Calculated properties

At the PBE+D3 level, FePS3 (C2/m) (remark: D3 may have made this false; without LO-TO splitting) shows a highest phonon wavenumber at q = 0 (without LO–TO splitting) of 557 1/cm. When FePS3 (C2/m) is measured, the highest zone-centre phonon is 580 cm⁻¹ (at room temperature, by Raman scattering, on a single crystal).
At the optB86b-vdW level, perovskite potassium copper trifluoride (I4/mcm) (remark: without LO-TO splitting) shows a highest phonon wavenumber at q = 0 (without LO–TO splitting) of 466 1/cm.
According to revTPSS, V2GeC MAX phase (remark: without LO-TO splitting) has a highest phonon wavenumber at q = 0 (without LO–TO splitting) of 697 1/cm.
According to r2SCAN0, aluminum tungstate (Al2W3O12) (Pbcn) (remark: without LO-TO splitting) has a highest phonon wavenumber at q = 0 (without LO–TO splitting) of 1102 1/cm.